Calculated properties

* Na3AgC4 in R-3m: r²SCAN calculated smallest valence-to-conduction band separation at the same k-point 3.17 eV
* SrBiO2Br in Cmcm: HSE06 calculated smallest valence-to-conduction band separation at the same k-point 4.56 eV
* NaLi5F6 in C2/m: HSE06 calculated smallest valence-to-conduction band separation at the same k-point 10.59 eV, density 2.68 g/cm3
* KCl3 in Pccm: HSE06 calculated smallest valence-to-conduction band separation at the same k-point 3.13 eV
* BaSrIrH5 in P4/nmm: HSE06 calculated smallest valence-to-conduction band separation at the same k-point 0.83 eV
* Sr(N3)2 in Fddd: HSE06 calculated smallest valence-to-conduction band separation at the same k-point 5.00 eV
* CoFe3O6 in Pc: r2SCAN+U calculated smallest valence-to-conduction band separation at the same k-point 2.00 eV
* KSnBi in P63mc: HSE06 calculated smallest valence-to-conduction band separation at the same k-point 0.22 eV
* FePO3F in Cmc21: r2SCAN+U calculated smallest valence-to-conduction band separation at the same k-point 3.14 eV
* MgBeTeS in P3m1: HSE06 calculated smallest valence-to-conduction band separation at the same k-point 3.17 eV, density 3.51 g/cm3, energy above the lowest-energy combination of other phases 84 meV per atom
* Hg4O2BrF in C2: HSE06 calculated smallest valence-to-conduction band separation at the same k-point 1.96 eV
* Na2ZnCo2O5 in C2/m: r²SCAN calculated smallest valence-to-conduction band separation at the same k-point 1.85 eV
* Li2ZnSiO4 in P-42m: r²SCAN calculated smallest valence-to-conduction band separation at the same k-point 4.63 eV
* CsPd2F5 in Imma: r²SCAN calculated smallest valence-to-conduction band separation at the same k-point 0.99 eV
* Li5V2Mo3O10 in P-1: r2SCAN+U+rVV10 calculated smallest valence-to-conduction band separation at the same k-point 1.42 eV
* H6Si2O in Cmc21: HSE06 calculated smallest valence-to-conduction band separation at the same k-point 6.29 eV
* Sr3TeO6 in P21/c: PBE calculated smallest valence-to-conduction band separation at the same k-point 3.26 eV
* BaCeAc3O7 in R3m: HSE06 calculated smallest valence-to-conduction band separation at the same k-point 2.67 eV
* zinc-blende ZnSe in F-43m: HSE06 calculated smallest valence-to-conduction band separation at the same k-point 2.42 eV [measured: band gap = 2.8 eV (bulk)]
* 2H-CdI2 in P-3m1: HSE06+D3 calculated smallest valence-to-conduction band separation at the same k-point 3.66 eV, density 5.93 g/cm3 [measured: density = 5.67 g/cm³ (α (C6)); CdI2 (P63mc): smallest direct gap = 3.8 eV (at an unstated temperature, by optical reflectivity, on a single crystal)]
* BaTeO3 in P21/m: HSE06 calculated smallest valence-to-conduction band separation at the same k-point 3.88 eV, density 5.51 g/cm3, energy above the lowest-energy combination of other phases -30 meV per atom [measured: smallest direct gap = 3.8 eV (powder, diffuse reflectance)]
* BaCdAs in Cmc21: r²SCAN calculated smallest valence-to-conduction band separation at the same k-point 1.04 eV
* Li3VO4 in I-42m: HSE06 calculated smallest valence-to-conduction band separation at the same k-point 5.81 eV [measured: Li3VO4 (Pmn21): optical gap = 3.87 eV (single crystal, UV-visible transmission edge)]
* AuThNTe in P4/nmm: HSE06 calculated smallest valence-to-conduction band separation at the same k-point 1.27 eV